First-principles data

Sn-Cu-Au compound Sn4CuAu3 [P-3m1, #164], +2% biaxial strain in the (0001) plane / PW91 / density of states at the Fermi level: 0.359 states/eV per atom
Ti2Ba2N3F3 [Cm, #8], +0.8% biaxial strain in the (010) plane / GGA-PBE / near-Fermi-level density of states (DOS, window half-width ≈ 0.2 eV): 0.257 states/eV per atom / E(ε) − E(0): 0.720 meV per atom / mean biaxial stress (tension positive): 1.056 GPa
ordered ZnS0.5Se0.5 [P-4m2, #115], +1.5% biaxial strain in the (001) plane, other dimensions held / GGA-PBEsol / me*: 0.11 m₀
CaF2-type nickel disilicide / GGA-PBE / near-Fermi-level density of states (DOS, window half-width ≈ 0.2 eV): 0.299 states/eV per atom / average electron speed at the Fermi level: 6.910 10⁵ m/s
orthorhombic LaScO3 [Pnma], -1% biaxial strain in the (001) plane / GGA-PBEsol / a: 5.715 Å / b: 7.966 Å / lattice constant c: 5.690 Å / crystal density: 5.945 g cm⁻³ / nearest-neighbor distance averaged over all atoms: 2.140 Å / min. Sc–1NN distance: 2.083 Å; vs lab value: LaScO3 (Pnma): a = 5.794, b = 8.095, c = 5.678 Å (295 K, on the paper's own axes); unstrained LaScO3 (perovskite, Pnma): density 5.786 g/cm³ (from unit-cell volume)
Ba2FeNbO6 (barium iron niobate) [P4/mmm, #123] / GGA-PBEsol / volume per atom: 13.1 Å³/atom
copper zinc oxide CuZn3O4 [Cm, #8] / r²SCAN / enthalpy of formation: -1.34 eV atom⁻¹
H4NF phase I, +1% biaxial strain in the (0001) plane, other dimensions held / LDA (remark: without LO-TO splitting) / highest Γ-point phonon frequency: 3042 cm^-1; vs lab value: unstrained H4NF (P63mc): highest zone-centre phonon 2876 cm⁻¹ (powder, Raman spectroscopy)
HfZr2SiO8 [Pmmm] / r²SCAN / crystal density: 6.176 g cm⁻³ / nearest-neighbor distance averaged over all atoms: 1.968 Å / a: 3.120 Å / b: 6.605 Å / lattice constant c: 6.746 Å / mean Zr-site bond distance (CN = 6): 2.096 Å
Hf2CN [R-3m], +1% uniaxial strain along [100] / GGA-PBE / near-Fermi-level density of states (DOS, window half-width ≈ 0.2 eV): 0.228 states/eV per atom / average electron speed at the Fermi level: 8.802 10⁵ m/s / E(ε) − E(0): 1.602 meV per atom / uniaxial normal stress (compression negative): 4.291 GPa
GaB3N2P2 [Pmm2] / HSEsol / calculated electronic band gap: 1.13 eV
HfTi5Si6 [Pmmm], at 10 GPa / r²SCAN / volume per atom: 14.0 Å³/atom